Computed values

RuIrCo (Imm2); GGA-PBE; volume 13 A^3/atom
rhombohedral HfTi4Nb2N7 (#160), lattice parameters set to HfTi4V2N7 values; GGA-PBE; average nearest-neighbor distance ⟨dNN⟩ 2.113 Å; average nearest-neighbor distance at the 6-coordinate Nb site 2.169 Å
WMo (Cmmm), +2.4% biaxial strain in the (100) plane; GGA-PBEsol; distance from molybdenum to the furthest atom in its first coordination sphere 2.752 Å; strain perpendicular to the (100) plane -1.727 %
orthorhombic In2GaP3 (#44), under uniaxial strain of +1.6% in the [010] direction; GGA-PBEsol; electron effective mass 0.06 m_e
tetragonal AgTl (#123), lattice parameters set to AgCd values; RPBE (remark: doubtful); Fermi-surface average of vF 11.76 10⁵ m/s
B2 PtAl (#221), +1.5% equibiaxial strain in (001), other strain components zero; GGA-PBE; average nearest-neighbor distance ⟨dNN⟩ 2.703 Å; shortest center-to-vertex distance in the Pt coordination polyhedron 2.703 Å; distance from platinum to the furthest atom in its first coordination sphere 2.703 Å
orthorhombic Nb3Co2Ni2Si5 (#25); GGA-PBE; formation energy from the elements -0.4 eV/atom
hexagonal NiAg (#187); PET-OMat-S (machine-learned potential) (remark: without LO-TO splitting); ω_max(Γ) 228 cm-1
Mg2SnGeO6 (R3); MACE-MPA-0 (machine-learned potential); volume 11 A^3/atom
NaCl (P63mc), on the lattice of AgCl; LDA; theoretical smallest valence-to-conduction band gap at the same k-point 4.681 eV [expt.: unstrained NaCl (NaCl type, Fm-3m): band gap 8.5 eV]
trigonal AuInAsCl (#156); PBE+D3(BJ); volume 29 A^3/atom
monoclinic zinc metagermanate (#15), under uniaxial strain of +3.6% in the [001] direction; PBE+D3(BJ); electron effective mass 0.30 m_e
trigonal Pb2STe (#156); SCAN; formation energy from the elements -0.4 eV/atom
monoclinic In4BSb5 (#8); PET-OMat-S (machine-learned potential) (remark: without LO-TO splitting); ω_max(Γ) 508 cm-1
Mg4ZnO5 (C2/m); GGA-PBE; hole conductivity effective mass (directional harmonic mean) 1.249 m_e; arithmetic mean of the Voigt and Reuss shear moduli 104.2 GPa; Young's modulus (Voigt–Reuss–Hill average) 255.3 GPa; VRH Poisson's ratio 0.224; longitudinal sound velocity vl (polycrystalline) 8.406 km/s
trigonal YScInN3 (#156); GGA-PBEsol; static dielectric constant 45
trigonal Mg2Bi2Te5 (#164); r2SCAN+rVV10; volume 35 A^3/atom
Ba2SrZr3O9 (P-3m1); GGA-PBEsol (remark: doubtful: it includes the strain energy of another functional's geometry); formation energy from the elements -3.4 eV/atom
SrCaTiSnO6 (I-4), -1.5% biaxial strain in the (100) plane, other dimensions held; LDA (remark: doubtful); electron effective mass 0.69 m_e
rutile FeF2 (P42/mnm), -1% uniaxial strain along [100]; PET-OMat-S (machine-learned potential); volume 13 A^3/atom [expt.: unstrained FeF2 (P42/mnm): volume 12.16 Å³/atom (diffraction)]
tetragonal BaSrZr2O6 (#123), +1.2% isotropic strain within the (001) plane; GLLB-SC (remark: doubtful); hole conductivity effective mass (directional harmonic mean) 1.573 m_e
monoclinic NiZnGa4 (#12); GGA-PBEsol; density of states within about 0.2 eV of the Fermi energy 0.316 states/eV per atom
orthorhombic Mo2S3Te (#44); vdW-DF-cx (remark: doubtful: the gap is so narrow that the bands may be inverted); electron effective mass 0.63 m_e
CsLiTaNbO6 (R3m); MACE-MPA-0 (machine-learned potential); minimum optical phonon frequency ω_min at the Γ point (imaginary modes negative) 114.0 cm-1
orthorhombic TaW2 (#69), +1.5% isotropic strain within the (001) plane; SevenNet-0 (machine-learned potential) (remark: without LO-TO splitting); ω_max(Γ) 177 cm-1
orthorhombic Nb2CN (#25); SevenNet-l3i5 (machine-learned potential); volume 11 A^3/atom
tetragonal Sr3ZrTi2O9 (#123), +1.5% isotropic strain within the (001) plane; PET-OMAD-S (machine-learned potential); energy difference ΔE with respect to the unstrained lattice 6.308 meV/atom; mean in-plane stress σ∥ (positive = tensile) 5.188 GPa
rock-salt cadmium telluride, under uniaxial strain of -0.75% in the [110] direction; PET-OMat-S (machine-learned potential); energy difference ΔE with respect to the unstrained lattice 0.242 meV/atom; uniaxial stress (tension positive) -0.358 GPa
hexagonal W2MoN3 (#187), -2% isotropic strain within the (0001) plane; GGA-PBEsol; strain perpendicular to the (0001) plane 1.387 %
orthorhombic Ge2HfTiO6 (#25); MACE-MPA-0 (machine-learned potential); formation energy from the elements -2.4 eV/atom
hexagonal La2Pd4Ga3Al3 (#191); GGA-PBEsol; volume 18 A^3/atom
tetragonal scandium niobate (#115), under an applied pressure of 20 GPa; r²SCAN; theoretical band-gap energy 2.2 eV [expt.: ScNbO4 (P2/c): optical gap 4.8 eV (from a fit with excitons, not a Tauc plot, at room temperature, by diffuse reflectance, on a powder)]